## V₂SnC MAX phase, ISPIN = 1
DFT-r2SCAN results
shear modulus G: 79.8 GPa
Young's modulus E: 203 GPa

## smithsonite (ZnCO₃) [No. 167]
r²SCAN+rVV10 results
volume per atom: 9 Å³/atom
experiment: volume 9.39 Å³/atom (diffraction)